crystal & space group & system & method & remark & result & experiment \\
\hline
SnGe$_6$Pb & Pm & (100)-plane biaxial strain: +2% & GFN1-xTB (tight binding) & - & ΔE vs. the undeformed cell 6.363 meV atom⁻¹; mean biaxial stress (tension positive) 1.871 GPa & - \\
Pb$_2$ZrSnO$_6$ & Fm$\bar{3}$m & in the unit cell of Ba$_2$ZrSnO$_6$ & HSE06@PBE & - & theoretical smallest valence-to-conduction band gap at the same k-point 3.666 eV & - \\
vacancy-ordered double perovskite Cs2TeCl6 & Fm-3m & - & LDA & - & mean atomic volume 28.7 Å³/atom & volume 31.65 Å³/atom (diffraction) \\
WMo$_3$N$_4$ & P$\bar{3}$m1 & (0001)-plane biaxial strain: +3% & PBE & - & D(E) averaged from about 0.2 eV below to about 0.2 eV above E$_F$ 0.421 states/eV per atom; ΔE vs. the undeformed cell 35.42 meV atom⁻¹; mean biaxial stress (tension positive) 18.23 GPa & - \\
RbAgIn$_2$Br$_8$ & P$\bar{1}$ & pressurized to 4 GPa & r2SCAN & - & a-axis length 6.723 angstrom; b-axis lattice constant 7.133 angstrom; c-axis length 7.072 angstrom; ρ$_{calc}$ 5.290 g/cm^3; average distance from each atom to its closest neighbor 2.664 angstrom; shortest In–neighbor distance in the first coordination shell 2.530 angstrom & - \\
HfTa$_3$NbC$_5$ & Imm2 & - & rSCAN & - & D(E) averaged from about 0.2 eV below to about 0.2 eV above E$_F$ 0.273 states/eV per atom & - \\
Y$_2$TaNbO$_8$ & P$\bar{4}$m2 & - & PBEsol & - & theoretical smallest valence-to-conduction band gap at the same k-point 2.394 eV & - \\
PbAl$_2$SnO$_6$ & I$\bar{4}$2m & - & PBEsol & - & mean atomic volume 10.5 Å³/atom & - \\
C14 Laves phase TiFe$_2$ & - & (0001)-plane biaxial strain: -2.4% & LDA & doubtful & magnetic moment 0.14 μB/atom & - \\
Nb2Mo2Se5Te3 & Pm & -1.6% uniaxial strain along [001] & LDA & - & D(E) averaged from about 0.4 eV below to about 0.4 eV above E$_F$ 0.423 states/eV per atom & - \\
magnesium indium telluride & I$\bar{4}$ & - & SevenNet-l3i5+D3(BJ) (machine-learned potential) & - & mean atomic volume 34.4 Å³/atom & - \\
molybdenum ditelluride & - & two-dimensional structure & PBE & - & ionisation energy 4.89 eV & - \\
hexagonal InGaO3 & P63/mmc & - & PBEsol & - & mean atomic volume 11.5 Å³/atom & volume 11.42 Å³/atom (diffraction) \\
Fe$_2$CoPdNi$_4$ & C2/m & - & MACE-MPA-0 (machine-learned potential) & without LO-TO splitting & ω$_{max}$(Γ) 289 cm⁻¹ & - \\
HfTaNb$_2$N$_4$ & Pmm2 & (001)-plane biaxial strain: -0.5% & PBE & - & theoretical E$_g$ 0.00 eV & - \\
As$_4$Se$_3$S$_3$ & - & two-dimensional structure & PBE & - & electron effective mass 0.90 m₀ & - \\